DFT results

Crystal  Space group  System  measured  Method  Remark  Result
rocksalt TaC  Fm-3m, No. 225  -  formation enthalpy -144.1 kJ/mol (compiled thermochemical value)  DFT (PBEsol)  -  ΔHf -0.68 eV atom⁻¹
MnCoNi2  Pmmm, No. 47  +1% [001] uniaxial strain  -  MEAM (force field)  -  energy relative to the unstrained structure 0.650 meV/atom; σ (uniaxial, tension positive) 1.806 GPa
Mn3S2Te  P3m1, No. 156  -  -  optB86b-vdW  not the ground state  average DOS within approximately ±0.2 eV of the Fermi level 0.527 states/eV per atom; spin polarisation near the Fermi level -51.30 %; maximum atom-resolved spin moment 4.310 Bohr magnetons
SbB3N2P2  Pm, No. 6  under an applied pressure of 20 GPa  -  DFT (PBE)  -  calculated bandgap 0.00 eV
NaLaSn2O6  Fm-3m, No. 225  under an applied pressure of 12 GPa  -  HSE06@PBE  -  calculated minimum direct energy gap 4.015 eV
CsCl-type CsAu  Pm-3m, No. 221  -2.4% [001] uniaxial strain  -  DFT (PBE)  -  hole conductivity effective mass (directional harmonic mean) 0.222 m0; energy relative to the unstrained structure 1.204 meV/atom; σ (uniaxial, tension positive) -0.381 GPa
Heusler LiAg2Sn  Fm-3m, No. 225  -  -  PET-MAD-S 1.6 (machine-learned potential)  -  lowest zone-center optical phonon frequency (negative if imaginary) 85.26 cm-1
Ba2SrTi3O9  Pmm2, No. 25  -1.2% [001] uniaxial strain  -  DFT (PBE)  -  calculated bandgap 1.79 eV
SnSSe  -  2D form  -  HSE03  doubtful  electron affinity 4.93 eV
SiGe  Pmma, No. 51  -  -  PET-OMat-S (machine-learned potential)  -  V/N 21.9 Å3/atom
W3Mo  P2/m, No. 10  -  -  PET-MAD-S 1.6 (machine-learned potential)  -  V/N 15.9 Å3/atom
GeSi3O8  C2/m  on the lattice of SnSi3O8  -  DFT (PBE)  -  mean NN distance 1.831 Å; ⟨d⟩ from the Ge site to its 6 NNs 1.942 Å
LaBiGa2O6  R3, No. 146  -  -  GW (G0W0@PBE)  -  calculated minimum direct energy gap 4.496 eV
Sr2Cu3InO7  Pmmm, No. 47  -1% [001] uniaxial strain  -  PET-MAD-S 1.6 (machine-learned potential)  -  V/N 12.1 Å3/atom
full-Heusler MnCo2Si  -  -  saturation moment per atom 1.27 μB  DFT (PBEsol)  -  magnetic moment 1.25 μB/atom
Y2TaAsO8  Cm, No. 8  (100) biaxial strain, ε = -1%  -  DFT (PBE)  -  cell length a 14.95 Å; cell parameter along the b axis 3.768 Å; c 5.268 Å; volumetric mass density 6.296 g/cm³; mean NN distance 1.948 Å; minimum first-shell distance around O 1.743 Å
TaVCSn  Pmm2, No. 25  under an applied pressure of 10 GPa  -  DFT (PBE)  -  V/N 16.2 Å3/atom
ErMn2In2Al8  Cmcm  -  -  DFT (PBE)  -  V/N 17.2 Å3/atom
CuInCr4S8  F-43m  -  -  MACE-MPA-0 (machine-learned potential)  -  bulk modulus B0 82 GPa
wurtzite-derived ZnSiN2  -  under an applied pressure of 5 GPa  ZnSiN2 (Pna21): a = 5.246, b = 6.28, c = 5.022 Å (powder XRD, on the paper's own axes)  r2SCAN meta-GGA  -  cell length a 5.198 Å; cell parameter along the b axis 6.209 Å; c 4.990 Å; volumetric mass density 5.009 g/cm³; mean NN distance 1.801 Å; minimum first-shell distance around Zn 2.013 Å
L21-TiNi2Al  -  -  -  BLYP  -  V/N 13.2 Å3/atom
AlB3N4  Imm2, No. 44  under an applied pressure of 8 GPa  -  PBE+D3  doubtful  hole conductivity effective mass (directional harmonic mean) 1.122 m0
SnSi5C6  R3  +1.6% biaxial strain in the (0001) plane  -  PBE+D3(BJ)  -  average electron effective mass 0.33 m0
SrCoCO2  P4/mmm, No. 123  -  -  DFT (PBE)  -  average DOS within approximately ±0.2 eV of the Fermi level 0.659 states/eV per atom; spin polarisation near the Fermi level -47.36 %; maximum atom-resolved spin moment 0.811 Bohr magnetons